Simulation summary

- In4N3F3 [C2]: DFT-PBEsol density 6.605 g/cm³, mean distance to the nearest neighbour 2.163 Å, lattice constant a 10.64 Å, lattice constant b 5.260 Å, lattice constant c 5.761 Å, β of the conventional cell 119.4 °
- MnNi3 [Pm-3m], +1.6% biaxial strain in the (110) plane: LAK density of states at the Fermi level 0.357 states/eV per atom, mean Fermi velocity 5.540 10⁵ m/s, spin polarisation near the Fermi level -23.86 %, largest spin moment on one atom 3.529 μB [lab value: unstrained MnNi3 (Pm-3m): ordered moment = 3.15 μB (for Mn, atomically ordered alloy, approximate value)]
- delafossite AgInO₂ [#166]: DFT-PBEsol (remark: without LO-TO splitting) highest zone-center phonon frequency 602 cm⁻¹ [lab value: highest zone-centre phonon = 614 cm⁻¹ (3-layer polytype, powder, Raman)]
- In8Te3Se3S2 [Pm], +2% biaxial strain in the (001) plane: r2SCAN+D3(BJ) lattice constant a 7.222 Å, lattice constant b 4.186 Å, lattice constant c 16.88 Å, density 5.215 g/cm³, mean distance to the nearest neighbour 2.681 Å, shortest distance from Se to its first shell of neighbours 2.685 Å